Calculated properties

Calculations on dhcp silver with TPSS yield a near-Fermi-level density of states (DOS, window half-width ≈ 0.4 eV) of 0.267 states/eV per atom.

Calculations on CsCaYTe3 (space group Cmcm) with PBEsol (remark: doubtful: it includes the strain energy of another functional's geometry) yield a ΔH_f of -1.30 eV atom⁻¹.

With SevenNet-0 (machine-learned potential), we obtain for rhombohedral Zn2C2Co3Ni3 (space group #166) (1 + 1 superlattice) a ΔH_f of -0.10 eV atom⁻¹.

With LDA, we obtain for monoclinic PtNiSiGe (space group #4) (2 + 2 superlattice) a crystal density of 10.66 g/cc, an avg. NN distance r_NN of 2.349 Å, a lattice parameter a of 5.388 Å, a b of 5.823 Å, a cell length c of 7.037 Å and an interaxial angle β in the conventional cell of 90.06 deg.

With PET-OMat-S (machine-learned potential), we obtain for tetragonal PrSbTe (space group #129) a cell volume per atom of 30.7 Å³ per atom.

Calculations on zincblende gallium phosphide with PBE+D3 yield a cell volume per atom of 20.8 Å³ per atom. Experimentally, GaP (F-43m) has a volume of 20.24 Å³/atom (diffraction).

With PBE, we obtain for hcp Nb (space group P63/mmc) a near-Fermi-level density of states (DOS, window half-width ≈ 0.4 eV) of 1.372 states/eV per atom.

Calculations on TaWN (space group R3m) (1 + 1 superlattice) with PBEsol yield a calculated energy band gap of 0.00 eV.

With PBEsol+D3(BJ), we obtain for an atomically thin sheet of Sb2SSeTe (two layers, parallel, Te over Se) (remark: doubtful) an IP of 5.80 eV.

Calculations on an atomically thin sheet of Ga2SeS (two layers, parallel, Se over S) with SevenNet-l3i5+D3(BJ) (machine-learned potential) yield an interlayer binding energy E_b of the two sheets of 0.212 J/m².

With r2SCAN, we obtain for orthorhombic In2Ga2Sb3P (space group #35) (1 + 1 superlattice) a cell volume per atom of 29.5 Å³ per atom.

With PBE+D3(BJ), we obtain for an atomically thin sheet of BiAsSe2Te (two layers, parallel, Te over Bi) an interlayer binding energy E_b of the two sheets of 0.385 J/m².

With MS2, we obtain for an atomically thin sheet of InS (indium monosulfide) (two layers, parallel, S over S) an IP of 6.39 eV.

With PET-OMAD-S (machine-learned potential), we obtain for tetragonal CdAs2 (cadmium diarsenide) (space group #98) a ΔH_f of -0.04 eV atom⁻¹. Measurements on CdAs2 (I4122) find a formation enthalpy of -17.5 kJ/mol (tetragonal, 298 K).

With PBE+D3(BJ), we obtain for a sheet of InGaTe2 (two layers, parallel, Te over Te) (remark: doubtful) an E_vac − E_CBM of 4.12 eV.

Calculations on trigonal Cd2PCl (space group #156) with PBEsol yield a highest Γ-point phonon frequency of the simulation cell of 294.1 cm^-1.

Calculations on tetragonal BaSrO4 (space group #123) (1 + 1 superlattice) with SevenNet-0 (machine-learned potential) yield a ΔH_f of -1.89 eV atom⁻¹.

With PBE+D3, we obtain for rhombohedral KNaLi2Cl2I2 (space group #160) (1 + 1 superlattice) a harmonic mean of the directional hole effective masses of 0.822 m₀.

Calculations on a sheet of SnS2 (two layers, turned 180°, S over S) with HSEsol yield a calculated energy band gap of 2.21 eV.

Calculations on an atomically thin sheet of VS2 (vanadium disulfide) (two layers, parallel, S over V) with LDA yield a near-Fermi-level density of states (DOS, window half-width ≈ 0.2 eV) of 0.893 states/eV per atom and a maximum spin magnetic moment on a single atom of 0.005 Bohr magnetons.

With MACE-MPA-0 (machine-learned potential), we obtain for CsRbCa2Y2Te6 (space group Amm2) (1 + 1 superlattice) an elastic Debye temperature θ_D of 132.3 K.

With PBEsol, we obtain for TaNbAsP (space group Imm2) a ΔH_f of -0.86 eV atom⁻¹.

With HSEsol, we obtain for a sheet of ZrSSe a calculated smallest valence-to-conduction band gap at the same k-point of 1.991 eV.

Calculations on ZrTiN2 (space group C2/m) with PBE yield a near-Fermi-level density of states (DOS, window half-width ≈ 0.4 eV) of 0.407 states/eV per atom.

With r²SCAN+rVV10, we obtain for an atomically thin sheet of CrPCl a magnetization M of 0.67 μ_B/atom.

With r²SCAN+D4, we obtain for an atomically thin sheet of InGaS2 (two layers, turned 180°, S over a hollow) (remark: doubtful) an IP of 6.59 eV.

With HSE06, we obtain for ZnMnS2 (space group P3m1) a magnetization M of 1.25 μ_B/atom.

Calculations on rhombohedral AgTaO3 (silver tantalate) (space group #167) with AM05 yield a calculated energy band gap of 1.80 eV.

With PBEsol, we obtain for monoclinic GaAlAs2 (space group #8) a harmonic mean of the directional hole effective masses of 0.157 m₀.

With PBEsol, we obtain for rhombohedral Bi2ScAlO6 (space group #160) (2 + 2 superlattice) a crystal density of 7.667 g/cc, an avg. NN distance r_NN of 1.990 Å, a lattice parameter a of 5.567 Å, a cell length c of 28.36 Å, an average nearest-neighbor distance around Al (CN = 6) of 1.944 Å and an average nearest-neighbor distance around Sc (CN = 6) of 2.073 Å.

With PBE+D3(BJ), we obtain for MoTeSe (space group R3m) a bulk modulus B_0 of 54 GPa.

Calculations on monoclinic Pb4C2SiGe (space group #6) (1 + 1 superlattice) with PBEsol yield an average nearest-neighbor distance around Ge (CN = 4) of 2.664 Å and an average nearest-neighbor distance around Si (CN = 4) of 2.634 Å.